Computed values

delafossite AgAlO2 in R-3m
functional: DFT-r2SCAN
calculated largest energy gap near the Fermi level: 1.860 eV
calculated HOMO-LUMO gap: 1.860 eV
experimental value: band gap = 3.2 eV (3-layer polytype, powder, diffuse reflectance)

triclinic AgCN$_4$H$_4$ in P$\bar{1}$, triclinic, Cd dopant on an Ag site, 1 in 4
functional: rVV10
remark: doubtful: the cell isn't fully relaxed
calculated largest energy gap near the Fermi level: 1.425 eV
calculated HOMO-LUMO gap: 0.000 eV

(10$\bar{1}$0)-oriented trigonal ordered YPt$_2$In$_{0.5}$Ga$_{0.5}$ surface in P$\bar{3}$m1, trigonal, 3.8 Å film
functional: v2-sregTM
remark: doubtful
DOS within ~0.2 eV of E$_F$: 0.611 states/eV per atom

monoclinic HfTaTeSSe$_2$ in C2/m, monoclinic
functional: r2SCAN+rVV10
DOS within ~0.4 eV of E$_F$: 0.368 states/eV per atom